{"compound": "NaBiF4", "space_group": "R-3m", "method": "LDA", "V/N [Å^3/atom]": 14}
{"compound": "CrB-type CaSi", "space_group": "Cmcm", "method": "PET-OMat-S (machine-learned potential)", "V/N [Å^3/atom]": 24, "experiment": "volume = 24.22 Å³/atom (diffraction)"}
{"compound": "Sr2NiMoO6", "space_group": "I4/m", "method": "PET-OMat-S (machine-learned potential)", "remark": "not the ground state", "V/N [Å^3/atom]": 13, "experiment": "volume = 12.16 Å³/atom (diffraction)"}
{"compound": "Ca1 O6 Pb2 Sr1", "space_group": "P4/mmm", "method": "PW91", "V/N [Å^3/atom]": 16}
{"compound": "Co1 Fe4 Ni3", "space_group": "I4/mmm", "method": "MEAM (force field)", "V/N [Å^3/atom]": 11}
{"compound": "Cd2TiGeO6", "space_group": "R3", "method": "SevenNet-0 (machine-learned potential)", "V/N [Å^3/atom]": 12}
{"compound": "C1 Rh3 Y1", "space_group": "Pm-3m", "method": "PET-OMAD-S (machine-learned potential)", "V/N [Å^3/atom]": 14}
{"compound": "Al1 B7 N8", "space_group": "Imm2", "system": "pressure: 2 GPa", "method": "GFN1-xTB (tight binding)", "V/N [Å^3/atom]": 9}
{"compound": "rock-salt YAs", "space_group": "Fm-3m", "method": "PET-OMat-S (machine-learned potential)", "V/N [Å^3/atom]": 25, "experiment": "volume = 24.21 Å³/atom (diffraction)"}
{"compound": "Al2 P1 Sb1", "space_group": "P4/mmm", "system": "pressure: 1.5 GPa", "method": "r²SCAN+D3(BJ)", "V/N [Å^3/atom]": 19}
{"compound": "Al8 Co2 Fe3", "space_group": "I-43m", "method": "PBE", "V/N [Å^3/atom]": 13}
{"compound": "cubic diamond (C)", "method": "LDA", "V/N [Å^3/atom]": 5, "experiment": "volume = 5.67 Å³/atom (283 K, diffraction)"}
{"compound": "LuInGa2O6", "space_group": "R3", "system": "+0.8% biaxial strain in the (0001) plane", "method": "PBEsol", "V/N [Å^3/atom]": 11}
{"compound": "Pt1 S2", "space_group": "P-3m1", "method": "PBE+D3(BJ)", "V/N [Å^3/atom]": 17, "experiment": "volume = 18.26 Å³/atom (diffraction)"}
{"compound": "Ba1 Ca1 Hf2 O6", "space_group": "P4/mmm", "system": "pressure: 10 GPa", "method": "rSCAN", "V/N [Å^3/atom]": 13}
{"compound": "WZ AlAs", "system": "-3% biaxial strain parallel to (0001)", "method": "MACE-MPA-0+D3(BJ) (machine-learned potential)", "V/N [Å^3/atom]": 22, "experiment": "unstrained AlAs (F-43m): volume = 22.67 Å³/atom (diffraction)"}
{"compound": "Ge4 Hf1 Ta1 Zr2", "space_group": "Pmmm", "method": "PET-OMAD-S (machine-learned potential)", "V/N [Å^3/atom]": 18}
{"compound": "Al1 Ga1 P2", "space_group": "P-4m2", "system": "ε_[110] = -2.25%, uniaxial", "method": "rSCAN", "V/N [Å^3/atom]": 20}
{"compound": "Nb2 O5", "space_group": "C2/m", "method": "PET-OMat-S (machine-learned potential)", "V/N [Å^3/atom]": 19, "experiment": "Nb2 O5 (C2/c): volume = 11.91 Å³/atom (diffraction)"}
{"compound": "LiNaClBr", "space_group": "R3m", "system": "+1.5% biaxial strain in the (0001) plane", "method": "PET-OMat-S (machine-learned potential)", "V/N [Å^3/atom]": 23}
{"compound": "B8 Cr1 Mo1", "space_group": "C2/m", "system": "+1% biaxial strain parallel to (010)", "method": "PBEsol", "V/N [Å^3/atom]": 8}
{"compound": "fcc Pd", "method": "PBEsol", "V/N [Å^3/atom]": 15, "experiment": "volume = 14.71 Å³/atom (diffraction)"}
{"compound": "C1 Ta1", "space_group": "F-43m", "method": "revPBE", "V/N [Å^3/atom]": 14, "experiment": "C1 Ta1 (Fm-3m): volume = 11.04 Å³/atom (diffraction)"}
{"compound": "2H-WTe2", "method": "rVV10", "V/N [Å^3/atom]": 27}
{"compound": "HfZrTi2O8", "space_group": "Cmm2", "system": "-0.5% uniaxial strain along [100]", "method": "PBEsol", "V/N [Å^3/atom]": 11}
{"compound": "L10 NiFe", "method": "PBE", "V/N [Å^3/atom]": 11, "experiment": "volume = 11.49 Å³/atom (diffraction)"}
{"compound": "Ag1 La1 O2", "space_group": "P6_3/mmc", "system": "pressure: 20 GPa", "method": "LDA", "V/N [Å^3/atom]": 16}
{"compound": "face-centered cubic Pt", "method": "AM05", "V/N [Å^3/atom]": 15, "experiment": "volume = 15.09 Å³/atom (diffraction)"}
{"compound": "Li12 Mn4 O11 S1", "space_group": "Amm2", "system": "+1% biaxial strain parallel to (010)", "method": "PET-OMat-S (machine-learned potential)", "remark": "not the ground state", "V/N [Å^3/atom]": 11}
{"compound": "NiAs-type MoN", "method": "optB86b-vdW", "V/N [Å^3/atom]": 10, "experiment": "MoN (P63mc): volume = 10.01 Å³/atom (diffraction)"}
{"compound": "hexagonal HfB2", "method": "PET-OMat-S (machine-learned potential)", "V/N [Å^3/atom]": 10, "experiment": "volume = 9.90 Å³/atom (diffraction)"}
{"compound": "I1 In1 Mg1 Te2", "space_group": "P2/m", "method": "PBE+D3(BJ)", "V/N [Å^3/atom]": 33}